{"formula": "ε-indium(II) selenide", "case": "chromium replacing indium (site 1 of 2), 25% Cr substitution", "xc": "r²SCAN+rVV10", "remark": "doubtful: the moment doesn't fit the electron count, so bands are partly filled on this k-mesh", "net magnetic moment of the simulation cell (spin only) [Bohr magnetons]": 3.51, "largest local spin magnetic moment μ_spin [Bohr magnetons]": 3.329}
{"formula": "Ta2Ti3C5", "sg": "R-3m", "case": "neutral carbon vacancy (next to 6 Ti), simulation box of 40 atoms", "xc": "r²SCAN+SOC", "density of electronic states g(E) within roughly 0.4 eV on either side of the Fermi level [states/eV per atom]": 0.268}
{"formula": "Sc7Co2S2", "sg": "Imm2", "case": "(010) surface, 20.3 Å film", "xc": "r²SCAN+rVV10", "surface energy per unit area [J/m²]": 2.15}
{"formula": "cubic barium zirconium oxide", "sg": "Pm-3m", "xc": "hybrid DFT (HSE06)", "theoretical widest DOS gap near the Fermi level EF [eV]": 4.730, "theoretical occupied-unoccupied gap [eV]": 4.730, "expt.": "band gap 5.0 eV (perovskite, powder, optical spectroscopy)"}
{"formula": "Zr6C5O", "sg": "C2/m", "case": "neutral C vacancy (site 2 of 3), 36-atom cell", "xc": "TM", "density of electronic states g(E) within roughly 0.4 eV on either side of the Fermi level [states/eV per atom]": 0.235}
{"formula": "dimagnesium plumbide", "sg": "Fm-3m", "case": "copper replacing magnesium, 1-in-16 replacement", "xc": "TPSS", "density of electronic states g(E) within roughly 0.4 eV on either side of the Fermi level [states/eV per atom]": 0.183}
{"formula": "BaPd4Ge4", "sg": "I4/m", "case": "(001) surface, 9.5 Å thin film", "xc": "DFT (r2SCAN)", "workfunction [eV]": 4.65}
{"formula": "Sc5CO5", "sg": "C2/m", "xc": "DFT (r2SCAN)", "density of electronic states g(E) within roughly 0.4 eV on either side of the Fermi level [states/eV per atom]": 0.184}
{"formula": "Sc8Te", "sg": "P-62m", "case": "(10-10) surface, 21.7 Å thin film", "xc": "DFT (LDA)", "workfunction [eV]": 2.73}
{"formula": "ordered Sn0.5Si2.5Ge2C", "sg": "P3m1", "xc": "AM05", "density of electronic states g(E) within roughly 0.4 eV on either side of the Fermi level [states/eV per atom]": 0.096}
{"formula": "RuIrCo", "sg": "I4mm", "xc": "DFT (PBEsol)", "remark": "doubtful", "largest local spin magnetic moment μ_spin [Bohr magnetons]": 1.045}
{"formula": "Ba2CdB2O6", "case": "(100) film, about 8 Å thick, with Ca for the outermost Ba", "xc": "HSE12s", "EA [eV]": 2.26}